Within GGA-PBE, orthorhombic ordered Ba0.5Sr0.5ZrO3 (space group Amm2) is found to have a theoretical bandgap of 3.34 eV.
Within PET-OMat-S+D3(BJ) (machine-learned potential), sphalerite SeZn (+2% biaxial strain in the (001) plane) is found to have an atomic volume of 23.0 Å³ per atom. Measurements on unstrained SeZn (F-43m) find a volume of 22.76 Å³/atom (diffraction).
tetragonal ordered Ga0.25Al0.75N (space group P-4m2) was studied in r²SCAN (remark: without LO-TO splitting), where its highest-frequency Γ mode without LO–TO splitting equals 839 cm⁻¹.
trigonal O2Ti (space group P3121) (+1% uniaxial strain along [0001], other dimensions held) was studied in LDA (remark: doubtful), where its conduction-band effective mass equals 1.15 m₀. As measured, unstrained O2Ti (anatase, I41/amd) has an electron mass of 1 m_e (approximate).
Within PBE0@PBE, trigonal AlNO4 (space group P3121) (+4.5% shear strain between [0001] and [1-100]) is found to have a theoretical bandgap of 8.56 eV.
Within revPBE, orthorhombic ordered NaTa0.5Nb0.5O3 (space group Amm2) (remark: doubtful) is found to have a hole conductivity effective mass (directional harmonic mean) of 4.913 m₀.
GeSi5 (space group Pmma) was studied in GFN1-xTB (tight binding), where its minimum optical phonon frequency ω_min at the Γ point (imaginary modes negative) equals 70.97 cm⁻¹.
monoclinic LaLuO8Ta2 (space group P2) was studied in GGA-PBE, where its atomic volume equals 13.3 Å³ per atom.
In5Al3N8 (space group P1) was studied in HSE06@PBE (remark: doubtful: the cells may differ in a second way, such as a distortion that only some of them made, so their differences needn't come from the stated change), where its theoretical bandgap equals 1.84 eV.
Within GGA-PBE, cubic ordered Mg0.75Hg0.25 (space group Pm-3m) (remark: doubtful) is found to have an average Fermi velocity of 10.05 10⁵ m/s.
Zn3SiO5 (space group P4/nmm) (-1% biaxial strain in the (001) plane) was studied in rigid-ion Morse (force field), where its strain energy equals 1.397 meV atom⁻¹ and its mean in-plane stress σ_∥ (positive = tensile) equals -2.197 GPa.
Within GGA-PBEsol, tetragonal ordered Sn0.25Si0.25Ge0.5 (space group I-42d) (-2% biaxial strain in the (001) plane) is found to have a minimum optical phonon frequency ω_min at the Γ point (imaginary modes negative) of 59.11 cm⁻¹.